{"compound": "In2GaAl3As6", "space_group": "P3m1", "method": "PET-OMat-S (machine-learned potential)", "bulk modulus [GPa]": 58}
{"compound": "ordered Sr5Ge1.5Si1.5", "space_group": "F222", "method": "PET-OMAD-S (machine-learned potential)", "bulk modulus [GPa]": 25}
{"compound": "NbSiP", "space_group": "P4/nmm", "method": "r²SCAN", "bulk modulus [GPa]": 175}
{"compound": "zinc gallium selenide (ZnGa2Se4)", "space_group": "I-4", "system": "fixed ZnIn2Se4 cell", "method": "PBE", "bulk modulus [GPa]": 21, "experiment": "ZnGa2Se4 (defect stannite, I-42m): bulk modulus 47 GPa (powder, 300 K, high-pressure X-ray diffraction)"}
{"compound": "CuScW2O8", "space_group": "P2", "method": "MACE-MPA-0 (machine-learned potential)", "bulk modulus [GPa]": 121}
{"compound": "hexagonal GaTe", "space_group": "P63/mmc", "method": "LDA", "bulk modulus [GPa]": 25, "experiment": "GaTe (C2/m): bulk modulus 30 GPa (lattice constants under pressure)"}
{"compound": "CsKTe", "space_group": "F-43m", "method": "r2SCAN+D4", "bulk modulus [GPa]": 13}
{"compound": "SiGe", "space_group": "Cm", "method": "Tersoff (force field)", "bulk modulus [GPa]": 86}
{"compound": "B2 PtAl", "space_group": "Pm-3m", "method": "PBE", "bulk modulus [GPa]": 186}
{"compound": "Ge5Sn7", "space_group": "P3m1", "method": "GFN1-xTB (tight binding)", "bulk modulus [GPa]": 57}
{"compound": "ordered Mg0.4Cd0.2Zn0.4O", "space_group": "Imm2", "method": "PBEsol", "bulk modulus [GPa]": 126}
{"compound": "cadmium chloride (CdCl2)", "space_group": "R-3m", "method": "vdW-DF-C09", "bulk modulus [GPa]": 26}
{"compound": "κ-Fe3AlC", "space_group": "Pm-3m", "method": "PET-OMat-S (machine-learned potential)", "bulk modulus [GPa]": 217}
{"compound": "Fe9Ga2Si", "space_group": "I4/mmm", "method": "PET-OMat-S (machine-learned potential)", "bulk modulus [GPa]": 128}
{"compound": "Ga2AlAs2Sb", "space_group": "P3m1", "method": "LDA", "bulk modulus [GPa]": 66}
{"compound": "GaAs", "space_group": "P63/mmc", "method": "PBEsol", "bulk modulus [GPa]": 77, "experiment": "GaAs (F-43m): bulk modulus 74.7 GPa"}
{"compound": "ScGa2AlO6", "space_group": "R3", "method": "SevenNet-l3i5 (machine-learned potential)", "bulk modulus [GPa]": 191}
{"compound": "ordered InSe0.5S0.5", "space_group": "P-3m1", "method": "LDA", "bulk modulus [GPa]": 32}
{"compound": "LuIn3", "space_group": "Pm-3m", "method": "PBEsol", "bulk modulus [GPa]": 64}
{"compound": "TaVCN", "space_group": "P3m1", "method": "PET-OMat-S (machine-learned potential)", "bulk modulus [GPa]": 314}
{"compound": "TiWO5", "space_group": "Pmn2_1", "method": "MACE-MPA-0 (machine-learned potential)", "bulk modulus [GPa]": 146}
{"compound": "Ti3Mo3C2O4", "space_group": "P-3m1", "method": "PET-OMAD-S (machine-learned potential)", "bulk modulus [GPa]": 257}
{"compound": "C", "space_group": "Ia-3", "method": "Tersoff (force field)", "bulk modulus [GPa]": 396, "experiment": "C (diamond, Fd-3m): bulk modulus 443 GPa (298 K)"}
{"compound": "ZrW3C4", "space_group": "R-3m", "method": "r²SCAN", "bulk modulus [GPa]": 340}